DFT results

| formula | space group | case | functional | remark | result | observed |
|---|---|---|---|---|---|---|
| monoclinic zinc diphosphide | - | - | revPBE0 | - | theoretical widest gap near the Fermi level 2.150 eV; theoretical gap between filled and empty levels 2.150 eV | band gap = 1.6 eV (beta, monoclinic, exciton optical spectroscopy) |
| Cs3IrO4 | I4/mmm | S substituting for O, 1 in 16 | r²SCAN+D3(BJ)-ATM | - | theoretical widest gap near the Fermi level 0.372 eV; theoretical gap between filled and empty levels 0.372 eV | - |
| Sb2SnSe5 | P1 | neutral Se vacancy (site 1 of 5), 32-atom cell | HSE06+D3(BJ) | - | theoretical widest gap near the Fermi level 1.459 eV; theoretical gap between filled and empty levels 1.459 eV | - |
| cubic AgBC4N4 (silver tetracyanoborate) | P-43m | Cl_N, substituted fraction x = 1/16 | LAK | doubtful | theoretical widest gap near the Fermi level 1.908 eV | - |
| rhombohedral Sr2TeBr2 | R-3m | H_i^{0}, calculated in a cell of 35 atoms | BLYP+D3 | - | theoretical widest gap near the Fermi level 1.914 eV; theoretical gap between filled and empty levels 0.758 eV | - |
| In6GaP7 | P1 | neutral Ga-on-In antisite (site 3 of 3), 28-atom cell | r²SCAN+D3(BJ)-ATM | - | theoretical widest gap near the Fermi level 1.111 eV; theoretical gap between filled and empty levels 1.111 eV | - |
| triclinic ordered Mg0.125Zn0.875Se0.25Te0.75 | P1 | Te_i^{0}, calculated in a cell of 32 atoms | GW (G₀W₀@r²SCAN) | - | theoretical widest gap near the Fermi level 2.270 eV; theoretical gap between filled and empty levels 2.270 eV | - |
| orthorhombic beryllium silicon nitride | - | Te_Be, substituted fraction x = 1/8 | LDA | doubtful | theoretical widest gap near the Fermi level 1.392 eV | - |
| orthorhombic Sb3GaSe6 | Cmc21 | - | vdW-DF-cx | - | theoretical widest gap near the Fermi level 0.429 eV; theoretical gap between filled and empty levels 0.429 eV | - |
| orthorhombic AgNCO | Cmcm | - | CAM-B3LYP | - | theoretical widest gap near the Fermi level 6.481 eV; theoretical gap between filled and empty levels 6.481 eV | optical gap = 4.0 eV (optical) |
| cubic double perovskite Ba2UZnO6 | - | Vac_U^{0}, calculated in a cell of 40 atoms | LDA+U | doubtful: the moment doesn't fit the electron count, so bands are partly filled on this k-mesh | theoretical widest gap near the Fermi level 2.620 eV; theoretical gap between filled and empty levels 0.000 eV | - |
| orthorhombic ordered W0.75Mo0.25S0.5Te1.5 | Pmm2 | - | DSH | - | theoretical widest gap near the Fermi level 0.686 eV; theoretical gap between filled and empty levels 0.686 eV | - |
| orthorhombic ordered Si0.5Ge0.25Sn0.25 | I212121 | - | LDA | - | theoretical widest gap near the Fermi level 0.202 eV; theoretical gap between filled and empty levels 0.202 eV | - |
| MgGeP2 | I-42d | - | TASK | - | theoretical widest gap near the Fermi level 2.198 eV; theoretical gap between filled and empty levels 2.198 eV | MgGeP2 (sphalerite, F-43m): band gap = 2.0 eV |
| Mg2Cd2STe3 | C2 | Se substituting for Te (site 2 of 2), 1 in 12 | DD-r²SCANH | - | theoretical widest gap near the Fermi level 2.797 eV; theoretical gap between filled and empty levels 2.797 eV | - |
| CsKNa2Te2 | C2/m | Hg substituting for Na, 1 in 8 | N12 | doubtful: the moment doesn't fit the electron count, so bands are partly filled on this k-mesh | theoretical widest gap near the Fermi level 0.931 eV; theoretical gap between filled and empty levels 0.000 eV | - |